{"formula": "C15 HfCo2", "sg": "Fd-3m", "measured": "a = 6.918 Å (C15 Cu2Mg type)", "xc": "rev-vdW-DF2", "lattice constant a [Å]": 6.810}
{"formula": "D03 triiron aluminide", "measured": "C44 131 GPa (298 K)", "xc": "AM05", "elastic constant C33 [GPa]": 248, "elastic constant C44 [GPa]": 161, "elastic constant C66 [GPa]": 161}
{"formula": "hexagonal lanthanum oxysulfide", "measured": "a = 4.051, c = 6.943 Å (hexagonal)", "xc": "vdW-DF3-opt2", "lattice constant a [Å]": 4.037, "lattice constant c [Å]": 6.914}
{"formula": "rutile manganese(II) fluoride", "measured": "highest zone-centre phonon 476 cm⁻¹ (polarized Raman scattering at room temperature)", "xc": "AM05", "remark": "without LO-TO splitting", "top optical phonon [cm-1]": 442}
{"formula": "BaMn2P2", "sg": "I4/mmm", "xc": "DFT-PBE", "isotropic shear modulus [GPa]": 38.4, "isotropic Young's modulus [GPa]": 93.1, "isotropic Poisson's ratio": 0.212, "elastic constant C11 [GPa]": 117, "elastic constant C12 [GPa]": 21.8, "elastic constant C13 [GPa]": 30.7}
{"formula": "iridium disulfide", "sg": "Pnma, #62", "measured": "volume 16.54 Å³/atom (diffraction)", "xc": "r2SCAN-L", "volume [Å³/atom]": 17}
{"formula": "PbFeO(BO3)", "sg": "Pnma, #62", "xc": "HSE06+D3", "theoretical band gap [eV]": 3.5}
{"formula": "CsCdInTe3", "sg": "C2/c, #15", "xc": "MS2", "energy of formation [eV/atom]": -0.7}
{"formula": "K2ZnSn2Se6", "sg": "P4/ncc, #130", "measured": "volume 29.55 Å³/atom (293 K, diffraction)", "xc": "r2SCAN+D3", "volume [Å³/atom]": 30}
{"formula": "zinc-blende indium antimonide", "measured": "shear modulus 22.1 GPa (isotropic average of measured elastic constants), Young's modulus 61.9 GPa (zincblende, isotropic polycrystal average), Poisson's ratio 0.298 (isotropic average of measured elastic constants), C11 67.2 GPa (ZnS type, single crystal, adiabatic), C12 36.5 GPa (300 K)", "xc": "rev-vdW-DF2", "isotropic shear modulus [GPa]": 19.2, "isotropic Young's modulus [GPa]": 49.5, "isotropic Poisson's ratio": 0.286, "elastic constant C11 [GPa]": 55.5, "elastic constant C12 [GPa]": 30.2, "elastic constant C13 [GPa]": 30.2}
{"formula": "Heusler Mn2VAl", "xc": "RPBE", "energy of formation [eV/atom]": -0.3}
{"formula": "Heusler Co2MnSn", "measured": "saturation moment per atom 1.27 μB", "xc": "revPBE", "net moment [μB/atom]": 1.3}